Computed values

As measured, BaAg2Hg2O4 (P4/nbm) has a volume of 18.11 Å³/atom (diffraction). When BaAg2Hg2O4 [P4/nbm] is calculated with r2SCAN meta-GGA, the mean atomic volume is 18.3 Å³/atom.

When Tl4AgTe2I [I4/mcm] is calculated with r²SCAN+rVV10, the mean atomic volume is 31.7 Å³/atom.

We ran r²SCAN+rVV10 on Y2Os2I [No. 166] and found that its mean atomic volume is 26.0 Å³/atom.

When KBeBr2Cl [C2/m] is calculated with r²SCAN+rVV10, the mean atomic volume is 27.6 Å³/atom.

When LaDyAl2O6 [No. 155] is calculated with r2SCAN meta-GGA, the mean atomic volume is 10.5 Å³/atom.

Experiment gives IrSe2 (Pnma) a volume of 19.35 Å³/atom (diffraction). When pyrite-type IrSe2 is calculated with r2SCAN meta-GGA, the mean atomic volume is 18.5 Å³/atom.

We ran r²SCAN+D4 on HfAsNBr2 [No. 11] and found that its mean atomic volume is 24.7 Å³/atom.

We ran HSE06 hybrid DFT on Li2Mg2O3 [No. 166] and found that its mean atomic volume is 8.6 Å³/atom.

When SrInI [No. 164] is calculated with r²SCAN+rVV10, the mean atomic volume is 38.9 Å³/atom.

We ran r²SCAN+rVV10 on SeCl2 [No. 5] and found that its mean atomic volume is 27.1 Å³/atom.

We ran DFT (PBEsol) on La5Pt2 [No. 15] and found that its mean atomic volume is 29.8 Å³/atom.

We ran r2SCAN meta-GGA on PdPtGa [Pnma] and found that its mean atomic volume is 14.8 Å³/atom.

We ran DFT (PBEsol) on Sr3Si3H2 [No. 63] and found that its mean atomic volume is 20.9 Å³/atom.

We ran r2SCAN meta-GGA on CsNb2HO5 [No. 3] and found that its mean atomic volume is 14.6 Å³/atom.

When NaLuRuH6 [No. 216] is calculated with r2SCAN meta-GGA, the mean atomic volume is 9.1 Å³/atom.

When BP (F-43m) is measured, the volume is 11.68 Å³/atom (diffraction). When BP [No. 160] is calculated with PBE0, the mean atomic volume is 11.6 Å³/atom.